Calculated properties

Formula & Symmetry & System & Theory & Remark & Result & experimental value \\
\hline
BiVO4 & P-4m2 & at 10 GPa & GGA-PBE & - & atomic volume 11.3 Å3/atom & BiVO4 (Pbcn) at ambient pressure: volume = 13.46 Å³/atom (diffraction) \\
MoTiN2 & P-3m1 & at 10 gigapascals & MACE-MPA-0 (machine-learned potential) & without LO-TO splitting & highest Γ-point phonon frequency 580 cm⁻¹ & - \\
MnRhGe & P-62m & - & GGA-PBEsol & - & cell length a 6.478 Å; c-axis length 3.553 Å; mass per unit volume 8.891 g/cm^3; mean NN distance 2.506 Å; minimum first-shell distance around Rh 2.438 Å; first-shell Rh bond distance (max.) 2.442 Å & a = 6.55, c = 3.56 Å (C22 type) \\
Bi3SbTe6 & - & ultrathin sheet, ε_biax = +3.2% in plane & MS2 & - & E_vac − E_CBM 4.84 eV & - \\
Sn3Si5 & C2/c & under uniaxial strain of -2.4% in the [100] direction & GGA-PBE & - & atomic volume 25.4 Å3/atom & - \\
MnScSi & P-62m & ferromagnetically ordered & GGA-PBE & - & atomic volume 15.7 Å3/atom & - \\
L12 Ni3Mn & Pm-3m & +1% equibiaxial strain in (111) & GGA-PBEsol & - & atomic volume 10.9 Å3/atom & unstrained Ni3Mn (Pm-3m): volume = 11.60 Å³/atom (diffraction) \\
LiTlI2 & P4/mmm & - & DFT-LDA & without LO-TO splitting & highest Γ-point phonon frequency 168 cm⁻¹ & - \\
Sn2Ge3Pb3 & Pm & - & GGA-PBE & - & atomic volume 34.2 Å3/atom & - \\
Sn2SSe & R-3m & using the Pb2SSe cell parameters & GGA-PBEsol & - & lowest q = 0 optical phonon frequency ν_opt (minus sign if imaginary) -67.55 cm⁻¹ & - \\
Ge7Si & R3 & applied [0001]–[1-100] shear of +0.75% & DFT-LDA & - & electronic density of states near the Fermi level (within about 0.2 eV) 0.171 states/eV per atom; strain energy per atom 0.189 meV/atom; σ_shear 0.374 GPa & - \\
SnMo2TiS8 & C2/m & +1.6% equibiaxial strain in (001) & GGA-PBE & - & atomic volume 21.4 Å3/atom & - \\